Simulation summary

Task: estimate the SCAN result for rhombohedral silver tantalate [No. 161].
Answer: formation energy -2.19 eV per atom

Task: estimate the AM05 result for scheelite-type calcium molybdate.
Answer: bulk modulus 75 GPa
In the lab, it shows a bulk modulus of 82 GPa (high-pressure X-ray diffraction).

Q: What does DFT-r2SCAN give for NbF5 [C2/m]?
A: The computed least direct gap is 5.53 eV.

Task: estimate the r²SCAN+rVV10, corrected for spin-orbit coupling result for berthierite (FeSb2S4) [Pnma].
Answer: formation energy -0.35 eV per atom
Experimentally, it has a formation enthalpy of -256.2 kJ/mol (298.15 K, critical compilation of equilibrium and calorimetric data).